Calculated properties

1. La2GeS5 in Pbam, (100) surface, 3.9 Å film: DFT (r2SCAN) ionization potential (IP) 6.2 eV
2. La8CoCu2 in C2/m, Ni substituting for Cu, 1 in 6: BEEF-vdW density of states within about 0.4 eV of the Fermi energy 1.275 states/eV per atom
3. monoclinic SrAu3Si2 in C2/m, no. 12: DFT (r2SCAN) separation of the closest pair of atoms 2.385 Å
4. hexagonal MnIr3 in P63/mmc, no. 194: r2SCAN+rVV10 (remark: not the ground state) density of states within about 0.4 eV of the Fermi energy 1.016 states/eV per atom, spin polarisation in the vicinity of the Fermi level 47.25 %, maximum atom-resolved spin moment 3.244 Bohr magnetons
5. tetragonal VNi2Zn3 in P4/mmm, no. 123: PBEsol+DMFT largest lasting magnetic moment of any d shell in the paramagnetic regime 0.681 Bohr magnetons, maximum equal-time d-shell moment 2.106 Bohr magnetons, QP mass enhancement 1.532
6. HfO2 in Pbcn: DFT (PBEsol) volume per atom 12 Å^3/atom; vs observed: HfO2 (P21/c): volume 11.53 Å³/atom (diffraction)
7. monoclinic W3Mo2S5Se5 in Cm, no. 8, free-standing 2D crystal, 1 layer: r2SCAN+D3(BJ)-ATM computed energy band gap 1.7 eV
8. Pb4Cd2SnTe7 in Cm, neutral Te vacancy (site 7 of 7), 42-atom cell, from the pure elements: DFT (r2SCAN) formation energy E_f 2.2 eV
9. orthorhombic Ti5C4N in Immm, no. 71: DFT (r2SCAN) density of states within about 0.4 eV of the Fermi energy 0.188 states/eV per atom
10. monoclinic CsRbK2Pt2Te4 in C2, no. 5: hybrid DFT (HSE06) volume per atom 35 Å^3/atom
11. triclinic SrPd2Bi2 in P-1, no. 2, point defect Ge_{Bi} (5-fold site), 1 in 12: hybrid DFT (HSE06) density of states within about 0.4 eV of the Fermi energy 0.377 states/eV per atom
12. Fe5Si in P4/mmm, Pb substituting for Si, 1 in 4: DFT (PBEsol) ΔE_sub 4.3 eV
13. tetragonal HfVGe (100) surface in P4/nmm, no. 129, 14.6 Å film: vdW-DF3-opt1 (remark: doubtful: it includes the strain energy of another functional's geometry) surface energy σ 2.7 J/m^2
14. orthorhombic SrCaCuGe2Si in Fmmm, no. 69, neutral point defect Ge_{i}, 24-atom cell, from the pure elements: AM05 (remark: doubtful: it includes the strain energy of another functional's geometry) formation energy E_f 1.4 eV
15. InAl4P4Sb in R3m, neutral P-on-In antisite, 40-atom cell, from the pure elements: DFT (r2SCAN) formation energy E_f 2.3 eV
16. trigonal Nb2Mo2S3Se5 in P3m1, no. 156, point defect Te_{Se} (site 2 of 5), 1 in 15: BEEF-vdW (remark: doubtful: it includes the strain energy of another functional's geometry) ΔE_sub 0.6 eV
17. orthorhombic MgSc3In (001) surface in Cmcm, no. 63, 9.3 Å film: DFT (r2SCAN) mean nearest-neighbor separation 3.045 Å, film thickness (nucleus to nucleus) 7.319 Å, separation of the closest pair of atoms 3.005 Å
18. monoclinic CaMg3Zn (001) surface in P21/m, no. 11, 7.8 Å film: HSEsol (remark: doubtful: it includes the strain energy of another functional's geometry) surface energy σ 0.7 J/m^2
19. Zr2NbRh in P4/mmm, Ni substituting for Rh, 1 in 8: hybrid DFT (HSE06) density of states within about 0.4 eV of the Fermi energy 0.751 states/eV per atom
20. monoclinic CsSnF2Br in Cm, no. 8: DFT (PBEsol) directional harmonic mean hole mass ⟨1/mh*⟩⁻¹ 0.843 m_e, Voigt–Reuss–Hill shear modulus 4.02 GPa, E_Hill 10.66 GPa, Poisson's ratio νH in the Hill approximation 0.326, polycrystalline longitudinal sound velocity 1.941 km s⁻¹
21. trigonal TaPt3Se6Te2 in P3m1, no. 156, neutral point defect V_{Se} (site 1 of 6), 36-atom cell: r2SCAN+rVV10 density of states within about 0.4 eV of the Fermi energy 0.300 states/eV per atom
22. cubic Fr2Se (110) surface in Fm-3m, no. 225, 11.9 Å film: hybrid DFT (HSE06) EA 1.5 eV
23. orthorhombic PtSi (110) surface, 6.1 Å film: GAM (remark: doubtful: it includes the strain energy of another functional's geometry) surface energy σ 1.4 J/m^2
24. hexagonal KCoCl3 in P63/mmc, no. 194: DFT (PBEsol) ΔEf -1.2 eV per atom